PBEsol predicts that NOSn4 (#109) has a calculated band gap of 0.00 eV.
r2SCAN predicts that Co12Mo2TaW (#187) (biaxial ε∥ = +1%, (0001) plane) has a net magnetic moment of 0.35 μB per atom.
rVV10 gives Nb2PdS6 (#12) (uniaxial [010] strain of -2%) a volume of 19.7 Å³ per atom.
r2SCAN gives AlMg2Zn (#11) (P21/m atomic arrangement with 0% mixed pairs) a calculated band gap of 0.00 eV.
PBEsol gives NbCo2 (P63/mmc) (-3% biaxial strain in the (10-10) plane) a lattice constant c of 7.421 Å, a density of 9.862 g/cm³, a mean distance to the nearest neighbour of 2.411 Å, a shortest distance from Nb to its first shell of neighbours of 2.667 Å, a longest distance from Nb to its first shell of neighbours of 2.922 Å and a strain normal to the (10-10) plane of 2.573 %.
Measurements on RbCrS2O8 (P-3) find a saturation moment per atom of 0.25 μB (powder, 1.8 K, magnetisation against field). TASK predicts that RbCrS2O8 (P-3) has a net magnetic moment of 0.25 μB per atom.
PET-OMat-S (machine-learned potential) predicts that Nb5Pb (#65) (remark: without LO-TO splitting) has a highest zone-center phonon frequency of 227 cm⁻¹.
HSE06 predicts that Be8Ta3Zr (#69) has a bulk modulus of 166 GPa.